Compound	Space group	System	Method	Remark	Result	measured
monoclinic Ga2Pb2Te5	Cm	-	DFT-PBEsol	-	ρ 6.772 g/cc; average nearest-neighbor distance 2.687 Å; lattice parameter a 13.15 Å; lattice parameter b 6.427 Å; lattice parameter c 8.603 Å; conventional-cell β 126.5 degrees	-
orthorhombic ZnCdSSe	Pmm2	-	PET-MAD-S 1.6 (machine-learned potential)	-	mean atomic volume 23.9 Å³ per atom	-
Sc2AlP3	P-6m2	at 2.5 GPa	r²SCAN+rVV10	-	calculated band gap E_g 0.00 eV	-
cubic FeNi	Pm-3m	-	DFT (LDA)	-	mean atomic volume 10.6 Å³ per atom	FeNi (P4/mmm): volume = 11.49 Å³/atom (diffraction)
monoclinic ordered Mg0.5Zn0.5O	C2/m	-	DFT-r2SCAN	-	lattice parameter a 9.943 Å; lattice parameter b 2.999 Å; lattice parameter c 5.183 Å; ρ 5.312 g/cc; average nearest-neighbor distance 2.108 Å; conventional-cell β 100.0 degrees	-
NbO	Pm-3m	-	AM05	-	calculated band gap E_g 0.00 eV	band gap = 0 eV (a metal, no gap)
hexagonal YSeH	P-6m2	[11-20] axis strained uniaxially by +2.4%	PET-OMAD-S+D3(BJ) (machine-learned potential)	-	lowest optical-branch frequency at the BZ center (negative for an imaginary mode) 201.2 cm⁻¹	-
WMoO6	P4mm	-	DFT-PBE	without LO-TO splitting	maximum zone-center phonon frequency (no LO-TO splitting) 990 cm⁻¹	-
zincblende SiC	-	[001] axis strained uniaxially by -1%	PBE+D3(BJ)	doubtful: the result may have an error that comes from the set-up or the analysis	electron effective mass 0.30 m_0	unstrained SiC (3C, F-43m): electron mass = 0.32 m_e (conductivity)
rocksalt NaCl	-	-	DFT-r2SCAN	-	melting point 1042 K	melting point = 800 °C (halite)
monoclinic SiP2O7	P21/c	-	DFT-PBEsol	-	formation enthalpy -2.37 eV/atom	-
monoclinic GaLiSiO4	C2/m	pressurized to 8 GPa	DFT-r2SCAN	doubtful	harmonic average of the effective mass of holes over crystal directions 1.684 m_0	-
orthorhombic TaTiC2	Pmmn	+3% shear deformation between [001] and [100]	DFT-r2SCAN	-	density of states within about 0.2 eV of the Fermi energy 0.286 states/eV per atom; E(ε) − E(0) 7.578 meV atom⁻¹; σ_shear 7.500 GPa	-
orthorhombic Ni2SrGe2O7	Cmcm	-	PBE+U	-	net spin moment 0.00 μB per atom	-
rhombohedral Bi3SbTe6	R3m	-1% biaxial strain parallel to (0001)	PBE+D3(BJ)	-	calculated band gap E_g 0.21 eV	-
trigonal ordered Mg0.5Zn0.5Se	P3m1	-	SevenNet-l3i5 (machine-learned potential)	-	formation enthalpy -0.97 eV/atom	-
tetragonal GaInAg2S4	I-4	-	PET-OMat-S (machine-learned potential)	-	mean atomic volume 23.6 Å³ per atom	-
hexagonal BP	P63/mmc	[1-100] axis strained uniaxially by +1%	DFT-r2SCAN	doubtful: the gap is so narrow that the bands may be crossed or inverted	calculated lowest direct band-gap energy E_dir 0.219 eV	BP (F-43m): smallest direct gap = 4.25 eV (film, photo- and electroreflectance)
cubic ordered Sn0.5Si0.5O2	F-43m	-	DFT-PBE	-	polycrystalline Poisson's ratio ν (Hill average) 0.402; polycrystalline longitudinal sound velocity 7.210 km/s; isotropic aggregate V_S 2.915 km/s; elastic Debye temperature θ_D 346.5 K	-
tetragonal Zr2PbSrO6	I-42m	(001) biaxial strain, ε_∥ = +3%, ε_⊥ = 0	DFT-PBE	-	harmonic average of the effective mass of holes over crystal directions 1.778 m_0	-
In2SeS	-	sheet	HSE06@PBE	-	calculated lowest direct band-gap energy E_dir 2.340 eV	-
tetragonal CuZnO2	P4mm	-	rev-vdW-DF2	-	mean atomic volume 12.1 Å³ per atom	-
orthorhombic ordered NiP0.5As0.5	Amm2	Amm2 ordering, 50% unlike pairs	DFT-PBE	doubtful: it includes the strain energy of another functional's geometry	formation enthalpy -0.33 eV/atom	-
tetragonal PbAlMn	P4/nmm	constrained to the MnAlGe lattice	DFT-PBEsol	-	calculated band gap E_g 0.00 eV	-